DFT results

With GGA-PBE, we obtain for ordered Hf0.75Zr0.25O2 in No. 25 (+1.6% biaxial strain in the (001) plane, other dimensions held) a mean nearest-neighbour (NN) spacing of 2.080 Å, a shortest center-to-vertex distance in the Zr coordination polyhedron of 2.090 Å and a maximum first-shell bond length around zirconium of 2.090 Å.
Calculations on InGaO3 in No. 161 (+2% biaxial strain in the (10-10) plane) with GGA-PBEsol yield an average volume per atom of 11.3 Å3/atom. In the lab, unstrained InGaO3 (P63/mmc) shows a volume of 11.42 Å³/atom (diffraction).
With r²SCAN+SOC, we obtain for AuIn3 in No. 223 (remark: doubtful) a DOS within ~0.2 eV of E_F of 0.436 states/eV per atom.
Calculations on Sn2SeTe in R-3m (on the lattice of Pb2SeTe) with GGA-PBEsol yield a mean nearest-neighbour (NN) spacing of 3.102 Å and an average distance from the Sn site to its 6 nearest neighbors of 3.136 Å.
With r²SCAN, we obtain for AgCuIn4 in No. 97 (+3% uniaxial strain along [001], other dimensions held) a mean nearest-neighbour (NN) spacing of 2.871 Å, a shortest center-to-vertex distance in the Cu coordination polyhedron of 2.771 Å and a maximum first-shell bond length around copper of 2.921 Å.
Calculations on LaYTa2O8 in No. 3 with HSE06@PBE yield a computed E_g (direct) of 6.082 eV.
With PET-MAD-S 1.6 (machine-learned potential), we obtain for SrZn2P2 in No. 164 (+1.5% shear strain between [11-20] and [0001]) (remark: without LO-TO splitting) an ω_max(Γ) of 299 1/cm. In experiments on SrZn2P2 (P-3m1), the highest zone-centre phonon is 313 cm⁻¹ (film, Raman).
Calculations on Cd3Se2Te in No. 44 with HSE06@PBE yield a computed bandgap of 1.11 eV.
Calculations on Ag2ClBr in R-3m with SevenNet-0 (machine-learned potential) yield a second-order elastic constant C44 of 4.27 GPa, a ν (Hill average) of 0.447, a polycrystalline longitudinal sound velocity of 2.873 km s⁻¹, a transverse acoustic velocity v_T in polycrystalline form of 0.890 km s⁻¹ and a Debye temperature from elastic wave velocities of 105.0 K.
Calculations on Fe2Co4InSi in R-3m with MACE-MPA-0 (machine-learned potential) yield an E_form of -0.14 eV per atom.
With optB88-vdW, we obtain for B2 ZrRu in Pm-3m an E_form of -0.68 eV per atom. In experiments on it, the formation enthalpy is -150 kJ/mol (calorimetry).
Calculations on SiO2 in No. 33 (+1.2% uniaxial strain along [001]) with PET-OMAD-S (machine-learned potential) yield an average volume per atom of 15.3 Å3/atom. Experiment gives unstrained SiO2 (P3221) a volume of 12.54 Å³/atom (diffraction).
Calculations on TaVSe5 in I4mm with GGA-PBE yield an average volume per atom of 37.8 Å3/atom.
With GGA-PBE, we obtain for ReFeAs in No. 189 (on the lattice of MnFeAs) a DOS within ~0.2 eV of E_F of 1.182 states/eV per atom, a spin polarization near the Fermi level of -16.50 % and a largest local magnetic moment (spin contribution) of 1.652 μ_B.
With GGA-PBE, we obtain for Mn2CuCoGe2 in No. 187 (+1.6% uniaxial strain along [1-100]) a DOS within ~0.2 eV of E_F of 0.721 states/eV per atom, a spin polarization near the Fermi level of -15.41 %, a largest local magnetic moment (spin contribution) of 2.892 μ_B, an E_strained − E_unstrained of 1.453 meV atom⁻¹ and a uniaxial stress σ (positive in tension) of 2.345 GPa.
Calculations on In2NAs in No. 156 (+0.5% biaxial strain in the (0001) plane) with GGA-PBE yield a DOS within ~0.2 eV of E_F of 0.200 states/eV per atom, an E_strained − E_unstrained of 0.334 meV atom⁻¹ and an avg. in-plane stress (+ = tension) of 0.588 GPa.
Calculations on AgTaO3 in Pm-3m (+4.5% biaxial strain in the (001) plane, other dimensions held) with LDA yield a hole effective mass (harmonic mean over directions) of 1.605 m₀.
Calculations on InAlO3 in R32 (+0.5% biaxial strain in the (0001) plane) with MACE-MPA-0 (machine-learned potential) yield an average volume per atom of 10.9 Å3/atom.
Calculations on InCl in No. 63 with HSE06@PBE yield a computed bandgap of 1.65 eV.
With GGA-PBE, we obtain for ordered Hf0.5Ti0.5Ge0.5Si1.5 in No. 5 (-2.4% biaxial strain in the (010) plane, other dimensions held) a DOS within ~0.2 eV of E_F of 0.331 states/eV per atom, an E_strained − E_unstrained of 24.53 meV atom⁻¹ and an avg. in-plane stress (+ = tension) of -10.91 GPa.
With PET-OMAD-S (machine-learned potential), we obtain for ordered Ga0.5Al0.5As0.5Sb0.5 in No. 156 an average volume per atom of 25.9 Å3/atom.
With r²SCAN, we obtain for ordered GaP0.5Sb0.5 in No. 115 a Debye temperature from elastic wave velocities of 335.3 K.
With GGA-PBEsol, we obtain for LuScSi2O7 in C2 (+1.2% biaxial strain in the (100) plane) an E_strained − E_unstrained of 2.306 meV atom⁻¹ and an avg. in-plane stress (+ = tension) of 2.576 GPa.
Calculations on ordered CuGaS1.5Se0.5 in No. 5 with GGA-PBEsol yield an average volume per atom of 19.3 Å3/atom.